First-principles data

HSE06 gives RbCs2P in Fm-3m a mean atomic volume of 40.3 Å³/atom.

SevenNet-0 (machine-learned potential) gives tetragonal SrAgGe3 in I4mm a Hill shear modulus of 8.05 GPa, a VRH Young's modulus of 23.04 GPa, an elastic modulus C11 of 61.14 GPa, an elastic modulus C12 of 50.73 GPa, an elastic modulus C13 of 51.74 GPa and an elastic modulus C33 of 76.13 GPa.

GGA-PBEsol gives rhombohedral Mg5S4Se in R3m a mean atomic volume of 23.2 Å³/atom.

LDA predicts that SrBaPCl in P3m1 has a conduction-band effective mass of 0.32 m_0.

LDA+SOC gives trigonal LiYSTe in P3m1 a mean atomic volume of 24.9 Å³/atom.

r²SCAN gives hexagonal AuCuGa2O4 in P-6m2 (4 GPa) a mean atomic volume of 11.2 Å³/atom.

HSE06 predicts that monoclinic Al2SSe2 in Cm (keeping the Ga2SSe2 lattice) has a calculated direct gap Eg,dir of 2.298 eV.

HSEsol+SOC predicts that trigonal InGa7Se6S2 in P3m1 (uniaxially strained by +1% along [11-20]) has a calculated direct gap Eg,dir of 1.561 eV.

GGA-PBEsol predicts that rhombohedral SnZn3Se4 in R3m (remark: doubtful) has a relative permittivity εr (electronic contribution, averaged over directions) of 9.049 and a zero-frequency electronic refractive index (directional average) of 3.008.

LAK predicts that tetragonal KCdAs in P4/nmm has a mean atomic volume of 28.5 Å³/atom.

HSE12s gives cubic LiZrRhPb in F-43m a calculated direct gap Eg,dir of 2.091 eV.

GGA-PBEsol predicts that Ga2Al3N5 in R3m (-3.6% biaxial strain in the (0001) plane) has a mean atomic volume of 10.2 Å³/atom.

HSE06 predicts that monoclinic KRbLaYTe2S2 in P2/m has a mean atomic volume of 34.0 Å³/atom.

HISS gives SnC2N2S2 in P-1 a calculated direct gap Eg,dir of 3.567 eV. In experiments on it, the optical gap is 3.37 eV (powder, diffuse reflectance).

r²SCAN gives orthorhombic YZrAg4 in Cmmm a ρ of 8.470 g/cm^3, an average distance from each atom to its closest neighbor of 2.946 Å, an a-axis lattice constant of 5.156 Å, a unit-cell parameter b of 9.042 Å, a lattice parameter c of 5.144 Å and an average nearest-neighbor distance at the 10-coordinate Zr site of 2.991 Å.

LDA predicts that hexagonal potassium phosphide (K3P) in P6_3/mmc (under biaxial strain of +3.6% in the (0001) plane) (remark: doubtful: the gap is so narrow that the bands may be crossed or inverted) has a calculated band gap of 0.07 eV.

rMS-RPBEl predicts that cubic RbLiHgTe in F-43m has a conduction-band effective mass of 0.35 m_0.

HSE03+SOC gives cubic ScPdCuZn in F-43m a mean atomic volume of 15.6 Å³/atom.

r²SCAN predicts that rhombohedral Sb2B3P4As in R3m (keeping the Al2B3P4As lattice) (remark: without LO-TO splitting) has a top zone-centre optical mode of 874 cm^-1.

LDA predicts that rhombohedral InSbO3 in R3m (1.5 GPa) has a mean atomic volume of 15.1 Å³/atom.

LDA predicts that cubic ZnTiIrGa in F-43m has a conduction-band effective mass of 1.71 m_0.

HISS predicts that rock salt vanadium carbide in Fm-3m has a DOS within ~0.4 eV of EF of 0.384 states/eV per atom and a maximum phonon frequency at Γ (simulation cell) of 678.7 cm^-1.

r²SCAN predicts that orthorhombic Al3BP4 in Pmm2 has an enthalpy of formation of -0.53 eV per atom.

HSE06 predicts that hexagonal CsLaTe2 in P6_3/mmc has a calculated direct gap Eg,dir of 2.801 eV.

HSE06 predicts that tetragonal PbGeP2 in I-42d (remark: without LO-TO splitting) has a top zone-centre optical mode of 388 cm^-1.

GGA-PBEsol gives tetragonal V2Pd in P4/nmm (6 GPa) a DOS within ~0.2 eV of EF of 0.856 states/eV per atom.

r²SCAN predicts that orthorhombic Sr4BiAs in Cmcm has a mean atomic volume of 36.4 Å³/atom.

evGW@r²SCAN gives orthorhombic Rb2TlPO4 in Imm2 a calculated band gap of 6.53 eV.

BEEF-vdW gives NbO in Pm-3m (at 5 GPa) a mean atomic volume of 12.5 Å³/atom. In experiments on NbO (Pm-3m) at ambient pressure, the volume is 12.44 Å³/atom (diffraction).

HSE06 gives MnNiSi4 in P4/mmm (remark: without LO-TO splitting) a top zone-centre optical mode of 540 cm^-1.

r²SCAN predicts that hexagonal NbIrCo in P6_3/mmc (uniaxially strained by +3.6% along [11-20]) has a DOS within ~0.2 eV of EF of 0.758 states/eV per atom, an energy difference ΔE with respect to the unstrained lattice of 18.95 meV per atom and a tension-positive uniaxial stress of 12.00 GPa.

r²SCAN gives monoclinic TeOBr2I2 in C2/m (remark: doubtful: it includes the strain energy of another functional's geometry) an enthalpy of formation of -0.33 eV per atom.